DFT results

- aluminum, under 16 GPa pressure: AM05 density of electronic states g(E) within roughly 0.2 eV on either side of the Fermi level 0.340 states/eV per atom, ⟨v_F⟩ 14.75 10⁵ m/s, Drude ħω_p (rms average over x, y and z) 12.35 eV, direction-averaged ρλ 5.219 10⁻¹⁶ Ω m² [lab value: Al (Fm-3m) at ambient pressure: plasma energy = 14.8 eV, product of resistivity and mean free path = 7.6 10⁻¹⁶ Ω m² (single crystal, by Fuchs' model, residual resistivity against thickness)]
- Ag1 Au2 Pt1 in F4̄3m, lattice parameters set to AgAu₂In values: PBEsol density of electronic states g(E) within roughly 0.2 eV on either side of the Fermi level 0.350 states/eV per atom, ⟨v_F⟩ 8.400 10⁵ m/s
- SrTaTe3 in P63/mmc: PBEsol density of electronic states g(E) within roughly 0.2 eV on either side of the Fermi level 0.451 states/eV per atom
- niobium carbide in P6̄m2: optB88-vdW density of electronic states g(E) within roughly 0.2 eV on either side of the Fermi level 0.832 states/eV per atom, ⟨v_F⟩ 3.604 10⁵ m/s
- La1 Ni4 Zn1 in P6̄m2: PBEsol density of electronic states g(E) within roughly 0.2 eV on either side of the Fermi level 0.735 states/eV per atom
- Fe1 Nb1 O6 Pb2 in P4/mmm: revPBE (remark: not the ground state) density of electronic states g(E) within roughly 0.2 eV on either side of the Fermi level 0.240 states/eV per atom, spin polarization ratio near the Fermi energy -48.53 %, largest single-site spin moment (m_max) 3.378 μ_B [lab value: PbFe0.5Nb0.5O3 (alloy, rhombohedral perovskite, R3): ordered moment = 0.8 μB (polycrystal, for Fe, 77 K, neutron diffraction)]
- Fe6CoPt in P4/mmm, +0.5% biaxial strain in the (001) plane: PBE density of electronic states g(E) within roughly 0.2 eV on either side of the Fermi level 0.609 states/eV per atom, spin polarization ratio near the Fermi energy -36.47 %, largest single-site spin moment (m_max) 2.752 μ_B
- S4 Se1 Sn2 Te3 W2, isolated sheet: LDA density of electronic states g(E) within roughly 0.2 eV on either side of the Fermi level 0.366 states/eV per atom
- As2 Sc1 Y1 in P4/mmm: PW91 density of electronic states g(E) within roughly 0.2 eV on either side of the Fermi level 0.115 states/eV per atom
- N2 Sc1 Ta1 in P6₃/mmc, [0001], [11̄00] shear strain component = +1.5%: PBEsol density of electronic states g(E) within roughly 0.2 eV on either side of the Fermi level 0.019 states/eV per atom, E(ε) − E(0) 1.527 meV per atom, τ 3.086 GPa
- La1 Ni2 Si1 in R3̄m: LDA density of electronic states g(E) within roughly 0.2 eV on either side of the Fermi level 0.701 states/eV per atom, ⟨v_F⟩ 4.256 10⁵ m/s
- C2 Ta1 V1 in P6₃mc, under 5 GPa pressure: optB88-vdW density of electronic states g(E) within roughly 0.2 eV on either side of the Fermi level 0.621 states/eV per atom
- ordered TiGa₀.₅Al₀.₅ in Cmmm, (100) in-plane biaxial strain of -1.5%: r2SCAN density of electronic states g(E) within roughly 0.2 eV on either side of the Fermi level 0.731 states/eV per atom, ⟨v_F⟩ 3.579 10⁵ m/s
- Ir1 Ru1 in P4/mmm: PW91 density of electronic states g(E) within roughly 0.2 eV on either side of the Fermi level 0.949 states/eV per atom, ⟨v_F⟩ 6.785 10⁵ m/s
- ordered PtIn₁.₅Ga₀.₅ in P4̄m2, under 4.5 GPa pressure: revPBE density of electronic states g(E) within roughly 0.2 eV on either side of the Fermi level 0.398 states/eV per atom
- Ag3In4Bi in Pm: PBE density of electronic states g(E) within roughly 0.2 eV on either side of the Fermi level 0.362 states/eV per atom
- C4 Nb3 Zr1 in R3̄m: PBEsol density of electronic states g(E) within roughly 0.2 eV on either side of the Fermi level 0.323 states/eV per atom
- Cl1 P1 W1 in P6̄m2: PBEsol density of electronic states g(E) within roughly 0.2 eV on either side of the Fermi level 0.671 states/eV per atom
- Mn1 Ni1 in R3̄m: PBE density of electronic states g(E) within roughly 0.2 eV on either side of the Fermi level 1.710 states/eV per atom, ⟨v_F⟩ 2.755 10⁵ m/s, largest single-site spin moment (m_max) 0.535 μ_B
- NiCu in Cmmm, at 3 GPa: WC (remark: doubtful) density of electronic states g(E) within roughly 0.2 eV on either side of the Fermi level 0.864 states/eV per atom
- CuAl3 in P63/mmc: PBEsol density of electronic states g(E) within roughly 0.2 eV on either side of the Fermi level 0.423 states/eV per atom
- gallium antimonide, isolated sheet, lattice parameters set to AlSb values: r2SCAN (remark: doubtful) density of electronic states g(E) within roughly 0.2 eV on either side of the Fermi level 0.389 states/eV per atom
- Ge2 Mg1 Sn1 Te5 in P3m1: LDA density of electronic states g(E) within roughly 0.2 eV on either side of the Fermi level 0.553 states/eV per atom
- LuIn3 in Pm-3m, -3.6% biaxial strain in the (001) plane, other dimensions held: PBE+D3 density of electronic states g(E) within roughly 0.2 eV on either side of the Fermi level 0.421 states/eV per atom, E(ε) − E(0) 27.25 meV per atom, mean biaxial stress (tension positive) -5.878 GPa